DFT results

Q: What does PBEsol give for Ag2 S1 Si1 Te3 Zn1 (Cm)?
A: The computed smallest valence-to-conduction band gap at the same k-point is 0.270 eV.

Q: What does r2SCAN give for Pb2 Se2 Sn1 Te1 (P3m1)?
A: The computed smallest valence-to-conduction band gap at the same k-point is 0.575 eV.

In the lab, Al0.5In0.5P (alloy, F-43m) shows a smallest direct gap of 2.61 eV (film, 6e+17 carriers per cm³, p-type cladding layer in laser structure, photoreflectance).
Q: What does vdW-DF2 give for InAlP2 (P-4m2) (+2% biaxial strain in the (001) plane)?
A: The computed smallest valence-to-conduction band gap at the same k-point is 0.992 eV.

Q: What does GW (G₀W₀@PBEsol) give for RbK3Zn2As2H2 (Pm) (-3.6% uniaxial strain along [001])?
A: The computed smallest valence-to-conduction band gap at the same k-point is 2.744 eV.

Task: estimate the WC result for As1 In1 S1 Zn1 (R3m) (remark: doubtful: the gap is so narrow that the bands may be crossed or inverted).
Answer: computed smallest valence-to-conduction band gap at the same k-point 0.038 eV

Task: estimate the M06-SX result for Cl3 Cs1 Pb1 (Pm-3m) (in the unit cell of CsYbCl3).
Answer: computed smallest valence-to-conduction band gap at the same k-point 2.164 eV

Q: What does MN15 give for Ba2MgSeO6 (Fm-3m)?
A: The computed smallest valence-to-conduction band gap at the same k-point is 5.421 eV.

Measurements on GaP (P63mc) find a band gap of 2.19 eV (nanostructure, film, 10 K, photoluminescence excitation).
Task: estimate the HSE06 result for 2H-GaP.
Answer: computed smallest valence-to-conduction band gap at the same k-point 2.208 eV

Task: estimate the HLE17 result for CdInSbSe (R3m) (on the lattice of CdGaSbSe).
Answer: computed smallest valence-to-conduction band gap at the same k-point 0.402 eV

Task: estimate the HSE06 result for BaSb2O6 (P4/mmm) (-1% biaxial strain in the (001) plane) (remark: doubtful).
Answer: computed smallest valence-to-conduction band gap at the same k-point 1.343 eV

Q: What does PBEsol give for Li2 O1 (Fm-3m) (uniaxial strain ε = +1% along [001])?
A: The computed smallest valence-to-conduction band gap at the same k-point is 5.257 eV.

Q: What does HSE06 give for Al4AsSb3 (Amm2)?
A: The computed smallest valence-to-conduction band gap at the same k-point is 1.151 eV.